DFT results

TiZrMg2S6 in R3, rhombohedral was studied in PET-OMat-S (machine-learned potential), where its heat of formation equals -1.4 eV atom⁻¹. CdI2-type platinum diselenide was studied in PBE+D3(BJ) (remark: without LO-TO splitting), where its ω_max(Γ) equals 217 1/cm. In experiments on unstrained GaN (P63mc), the volume is 11.52 Å³/atom (diffraction). Within Stillinger-Weber (force field), wurtzite gallium nitride in P6_3mc, hexagonal (+0.8% biaxial strain parallel to (11-20)) is found to have an atomic volume of 12 A^3/atom. thortveitite (Sc2Si2O7) in C2/m (-2% biaxial strain in the (001) plane) was studied in PBEsol, where its me* equals 1.93 mₑ. Ga3PAs2 in P3m1, trigonal was studied in PET-OMat-S (machine-learned potential), where its atomic volume equals 23 A^3/atom. GeSc2Se2Te2 in Imm2 was studied in SevenNet-l3i5 (machine-learned potential), where its heat of formation equals -1.0 eV atom⁻¹. GeZn3O4 in P4/mmm, tetragonal (at the lattice parameters of CdZn3O4) was studied in r²SCAN, where its calculated energy gap equals 0.0 eV. Within PW91, VSi3 in Pm-3n, cubic is found to have a heat of formation of 0.1 eV atom⁻¹.